First-principles data

Q: What does rVV10 give for C$_{26}$H$_{17}$F$_2$NO$_4$ (space group P$\bar{1}$) (at 4 GPa)?
A: The calculated E$_g$ is 2.57 eV.

Task: estimate the HSE06+D3(BJ) result for C12H10Cl2HgN2O4 (space group P-1).
Answer: calculated E$_g$ 3.53 eV

Q: What does DFT (r2SCAN) give for Cs2MnF6 (space group P-3m1)?
A: The density ρ is 4.497 g/cc, the average nearest-neighbor distance is 2.106 Å, the lattice parameter along the a axis is 6.113 Å, the cell parameter along the c axis is 4.960 Å and the mean Mn-site bond distance (CN = 6) is 1.821 Å.
Measurements on Cs2MnF6 (K2PtCl6 type, Fm-3m) find a density of 4.068 g/cm³ (X-ray density).

Task: estimate the MACE-MPA-0 (machine-learned potential) result for Ag$_4$Al$_5$ (space group P$\bar{1}$) (remark: without LO-TO splitting).
Answer: maximum zone-center phonon frequency (no LO-TO splitting) 229 cm^-1

Task: estimate the hybrid DFT (HSE06) result for CoPt2Cu3 (space group Pmmm) (remark: doubtful: it includes the strain energy of another functional's geometry).
Answer: ΔH$_f$ -0.24 eV atom⁻¹

Task: estimate the MACE-MPA-0 (machine-learned potential) result for HfCo4Al5 (space group P4/mmm).
Answer: volume 12.8 A^3/atom

Task: estimate the DFT-LDA result for tetragonal RhTi.
Answer: volume 14.1 A^3/atom
Experiment gives it a volume of 14.60 Å³/atom (diffraction).

Q: What does PET-MAD-S 1.6 (machine-learned potential) give for SnPtS4 (space group I41md) (remark: without LO-TO splitting)?
A: The maximum zone-center phonon frequency (no LO-TO splitting) is 404 cm^-1.

Q: What does r2SCAN+D3(BJ) give for C$_{20}$H$_{17}$ClN$_2$O$_4$ (space group P1) (remark: doubtful)?
A: The harmonic average of the effective mass of holes over crystal directions is 6.459 m_e.

Task: estimate the DFT (r2SCAN) result for C$_2$NbW (space group Pmm2).
Answer: distance from W to its farthest first-shell neighbor 2.233 Å

Task: estimate the DFT (PBEsol) result for EuLaMn$_2$O$_6$ (space group P4/mmm).
Answer: net spin moment 1.34 μB/atom

Q: What does r2SCAN-L give for Pt$_3$SnTe$_8$ (space group P$\bar{3}$m1)?
A: The electronic DOS in a window of about ±0.4 eV centered on the Fermi energy is 0.315 states/eV per atom.